DFT results

Au7Cu (space group Fm-3m) by r2SCAN meta-GGA => mean atomic volume 16.9 Å3/atom
RuC4O4 (space group Ibam), (010) slab by r2SCAN+rVV10 => VBM depth below vacuum 5.74 eV
FeNiS4 (space group P21/c) by HSE06 hybrid DFT => calculated bandgap energy 2.01 eV
alpha-AlNaH4 by HSE06 hybrid DFT => mean atomic volume 11.4 Å3/atom; vs observed: volume 11.92 Å³/atom (diffraction)
HgLu2O4 (space group C2/m) by HSE06 hybrid DFT => calculated bandgap energy 3.55 eV
Zr5YN6 (space group C2/m) by r2SCAN+rVV10 => modulus of rigidity 158 GPa, Young modulus 392 GPa
Sc2PS (space group R-3m), (10-14) slab by r2SCAN meta-GGA => E_vac − EF 3.20 eV
Al2Cu4Ti3 (space group P-3m1), (11-20) slab by r2SCAN meta-GGA => surface energy σ 1.86 J m⁻²